Calculated properties

rhombohedral Ti-Zr-Mo compound Ti2ZrMo2 (space group R-3m, rhombohedral) by MACE-MPA-0 (machine-learned potential) → shear modulus (Hill average) 47.39 GPa, Young's modulus (Hill average) 128.2 GPa, elastic constant C11 203.1 GPa, elastic constant C12 111.1 GPa, elastic constant C13 119.5 GPa, elastic constant C33 203.7 GPa
trigonal In2Ga2PAs3 (space group P3m1, trigonal), +1.2% uniaxial strain along [0001] by r2SCAN → volume 25.1 Å³/atom
MoRu7 (space group Cmm2) by PET-OMat-S (machine-learned potential) → volume 14.0 Å³/atom
trigonal Tl3Ga3S3Te2Se (space group P31m, trigonal) by HSEsol+SOC (remark: doubtful: the gap is so narrow that the bands may be crossed or inverted) → computed smallest direct gap 0.103 eV
rhombohedral BeZnSTe (space group R3m, rhombohedral), +1.6% uniaxial strain along [0001], other dimensions held by PBEsol → computed band gap 0.67 eV
gamma-magnesium orthosilicate, +1% biaxial strain in the (110) plane by CAM-B3LYP → computed smallest direct gap 10.24 eV; vs measured: unstrained Mg2SiO4 (forsterite, olivine, Pnma): band gap = 8.8 eV (approximate)
SrCaPt2Ga (space group Imm2) by r2SCAN+SOC (remark: doubtful: it includes the strain energy of another functional's geometry) → formation energy -0.93 eV/atom
rhombohedral Zr-Ag-Al compound Zr2AgAl3 (space group R-3m, rhombohedral) by PBEsol → phonon-limited resistivity at 300 K 46.4 μΩ cm
tetragonal AlAs (aluminum arsenide) (space group P4_2/mnm, tetragonal), -3.6% uniaxial strain along [110], other dimensions held by r2SCAN → computed smallest direct gap 1.608 eV; vs measured: unstrained AlAs (F-43m): smallest direct gap = 3.13 eV (Γ point)
tetragonal Co-Ni-Al-In compound Co4Ni2AlIn5 (space group I4/mmm, tetragonal) by HSE06 → computed band gap 0.00 eV
monoclinic La6Sb3Se2S (space group C2/m, monoclinic), +3% uniaxial strain along [010] by HSE06 → density of states within about 0.4 eV of the Fermi level 0.363 states/eV per atom, energy relative to the unstrained cell 11.99 meV/atom, uniaxial stress, positive in tension 3.855 GPa
AlBAs2 (space group R3m), -2% biaxial strain in the (0001) plane by PBEsol → lowest optical phonon at the zone centre (negative if imaginary) 82.70 cm⁻¹
tetragonal NaGaGeO4 (space group I-4, tetragonal) by AFQMC → cohesive energy 4.742 eV/atom
Ga7P6As (space group R3m) by PBEsol → lowest optical phonon at the zone centre (negative if imaginary) 41.83 cm⁻¹
rhombohedral Cd5SSeTe3 (space group R3m, rhombohedral), -1.6% uniaxial strain along [0001] by HSE06 → volume 31.7 Å³/atom
tetragonal Ti-Cu-Hg compound Ti4CuHg3 (space group I4/mmm, tetragonal) by r2SCAN → spin polarisation near the Fermi level 14.01 %, highest zone-centre vibration of the computed cell 237.8 cm⁻¹, largest spin moment on one atom 0.895 μB
CsRbHfCl6 (space group F-43m) by PBEsol → volume 29.8 Å³/atom
rock-salt InN (space group Fm-3m), +4.5% shear strain between [110] and [001] by r2SCAN+D3(BJ) → energy relative to the unstrained cell 10.79 meV/atom, shear stress 6.136 GPa
trigonal Sn2GePb5 (space group P3m1, trigonal) by HSE06 → volume 37.5 Å³/atom
beta-cristobalite silica (space group I-42d, tetragonal) by HSE06+BSE → binding energy of the lowest direct exciton 1.477 eV, refractive index at 589 nm with excitons 1.518; vs measured: SiO2 (amorphous, fused quartz): refractive index = 1.47 (approximate); SiO2 (α-quartz, P3121): exciton binding energy = 0.6 eV (single crystal, approximate, absorption edge minus first exciton peak)
tetragonal WO3 (space group P4/ncc), +2% biaxial strain in the (001) plane, other dimensions held by HSE06 → highest zone-centre vibration of the computed cell 1077 cm⁻¹, energy relative to the unstrained cell 11.31 meV/atom, mean in-plane stress, positive in tension 8.181 GPa
monoclinic niobium tin platinum sulfide NbSn2PtS8 (space group P2/m, monoclinic) by rVV10 → volume 22.3 Å³/atom
monoclinic Ta-Au compound Ta5Au (space group C2/m, monoclinic) by PBEsol → elastic Debye temperature 254.6 K
trigonal HfV3S3Se5 (space group P3m1, trigonal) by rVV10 → elastic constant C13 15.89 GPa, elastic constant C33 45.54 GPa, elastic constant C44 13.29 GPa, largest spin moment on one atom 1.143 μB, Poisson's ratio (Hill average) 0.256
FeCoSi2 (space group P4/mmm) by r2SCAN → computed band gap 0.00 eV
tetragonal silicon disulfide (space group I-42d, tetragonal) by r2SCAN → computed smallest direct gap 3.704 eV
SiGe (space group Imm2) by GFN1-xTB (tight binding) (remark: without LO-TO splitting) → highest zone-center phonon frequency 378 cm-1; vs measured: Si0.5Ge0.5 (diamond-type random alloy, Fd-3m): highest zone-centre phonon = 490 cm⁻¹ (film, 300 K, Raman scattering)
trigonal magnesium zinc oxide MgZnO2 (space group P3m1, trigonal), 1 + 1 superlattice by PET-MAD-S 1.6 (machine-learned potential) → mean lattice thermal conductivity at 300 K 43.98 W/(m K), lattice thermal conductivity across the c axis at 300 K 48.67 W/(m K), lattice thermal conductivity along the c axis at 300 K 34.60 W/(m K), mean lattice thermal conductivity at 300 K with a single isotope of each element 48.17 W/(m K)
tetragonal scandium titanium oxide ScTiO (space group P4/nmm, tetragonal) by MACE-MPA-0 (machine-learned potential) → formation energy -2.02 eV/atom
trigonal indium aluminum nitride InAlN2 (space group P3m1, trigonal), +1.6% uniaxial strain along [1-100], other dimensions held by DD-r2SCANH → computed smallest direct gap 2.335 eV; vs measured: Al0.5In0.5N (alloy, wurtzite, P63mc): optical gap = 2.56 eV (film, sputtered on sapphire, degenerate n-type 10^20-10^21 cm-3, Burstein-Moss shifted)
tetragonal LaRh2Si2N (space group I4/mmm, tetragonal) by LDA → density of states within about 0.2 eV of the Fermi level 0.379 states/eV per atom
cubic nickel platinum germanide NiPtGe (space group F-43m, cubic), on the lattice of PdPtGe by SCAN → density of states within about 0.2 eV of the Fermi level 0.391 states/eV per atom, mean Fermi velocity 6.659 10⁵ m/s, spin polarisation near the Fermi level 26.26 %, largest spin moment on one atom 0.425 μB